DFT results

Crystal, Space group, Case, expt., Functional, Remark, Result
CsCl-type CsAu, Pm-3m, -1.2% uniaxial strain along [001], -, r²SCAN+D3(BJ), -, mh* (harmonic average over directions) 0.186 m0; strain energy Es 0.267 meV atom⁻¹; σ_uniaxial (tensile > 0) -0.189 GPa
ordered AlP0.25As0.75, No. 156, -, -, PET-OMat-S (machine-learned potential), -, softest optical mode frequency at q = 0 (negative if unstable) 60.36 1/cm
K2AuAs, Cmcm, -, -, GLLB-SC, -, conduction-band effective mass 0.37 m0
CuAu-ordered CuInSe2, -, at 2 GPa, CuInSe2 (I-42d) at ambient pressure: highest zone-centre phonon = 212 cm⁻¹ (unpolarised far-infrared reflectivity), PET-MAD-S 1.6 (machine-learned potential), without LO-TO splitting, highest Γ-point phonon frequency 214 1/cm
RuCoAl2, No. 225, -, -, SevenNet-0 (machine-learned potential), -, softest optical mode frequency at q = 0 (negative if unstable) 97.12 1/cm
Rb2VMo3O12, No. 5, -, -, PBE+U, -, volume per atom 15 Å3/atom
TiCd, No. 129, -, -, DFT-r2SCAN, -, density of states within about 0.2 eV of the Fermi energy 0.554 states/eV per atom; average electron speed at the Fermi level 3.858 10⁵ m/s
InAlN2, P3m1, at 3 GPa, -, DFT-PBE, -, lattice parameter along the a axis 3.314 Å; cell parameter along the c axis 5.465 Å; D_calc 5.426 g/cm3; average nearest-neighbour interatomic distance 1.958 Å; distance from aluminum to the closest atom in its first coordination shell 1.870 Å; longest Al bond length in the first coordination shell 1.989 Å
Ti2ZrC3, No. 139, -, -, DFT-PBEsol, -, volume per atom 11 Å3/atom
ZnSiN2, No. 187, -, -, r²SCAN+D3(BJ)-ATM, -, volume per atom 11 Å3/atom
CaZnO2, P-6m2, -, -, DFT-PBE, -, theoretical Eg 0.7 eV
CaV2As2, No. 164, "(0001) biaxial strain, ε = +1.5%", -, SevenNet-0 (machine-learned potential), -, volume per atom 20 Å3/atom
Tm2Cr5Ni12, No. 166, -, -, DFT-PBE, -, lattice parameter along the a axis 8.242 Å; cell parameter along the c axis 12.22 Å
PbAl2SnO6, No. 164, -, -, PBE+D3(BJ), -, density of states within about 0.2 eV of the Fermi energy 0.112 states/eV per atom
marcasite-type RuAs2, Pnnm, +1.6% biaxial strain in the (001) plane, -, DFT-PBEsol, without LO-TO splitting, highest Γ-point phonon frequency 290 1/cm
YAlO3, No. 155, keeping the ScAlO3 lattice, -, PBE0, -, theoretical Eg 7.4 eV
ordered Mg0.25Zn0.75O, No. 156, -, "Mg0.25Zn0.75O (alloy, P63mc): band gap = 3.83 eV (film, optical absorption)", GW (G₀W₀@PBE), -, theoretical Eg 2.5 eV
HfMoSe4, P-3m1, +0.75% biaxial strain in the (0001) plane, -, PBE+D3(BJ), -, density of states within about 0.4 eV of the Fermi energy 0.187 states/eV per atom; strain energy Es 1.285 meV atom⁻¹; average in-plane stress (σxx + σyy)/2 (tensile > 0) 1.369 GPa
Ba2RuMnBi4, No. 119, "(001) biaxial strain, ε = +1%", -, DFT-PBE, doubtful, strain perpendicular to the (001) plane -1.146 %
rhombohedral Sb, -, -, -, PW91, doubtful, density of states within about 0.2 eV of the Fermi energy 0.083 states/eV per atom
Li2CO3, No. 12, -, "Li2CO3 (monoclinic, C2/c): refractive index = 1.43 (at 589 nm, lower of two listed values)", DFT-r2SCAN, -, softest optical mode frequency at q = 0 (negative if unstable) -129.2 1/cm; average high-frequency dielectric constant 2.521; long-wavelength refractive index n∞ averaged over polarisation directions 1.588
GaAlBi2, P-4m2, +1% uniaxial strain along [001], -, PET-OMat-S+D3(BJ) (machine-learned potential), -, strain energy Es 0.418 meV atom⁻¹; σ_uniaxial (tensile > 0) 0.404 GPa
BaSn3O4, No. 8, at 2 GPa, -, r²SCAN+rVV10, -, volume per atom 17 Å3/atom
Sr2HfSnO6, No. 87, -, -, SCAN, doubtful, mh* (harmonic average over directions) 2.121 m0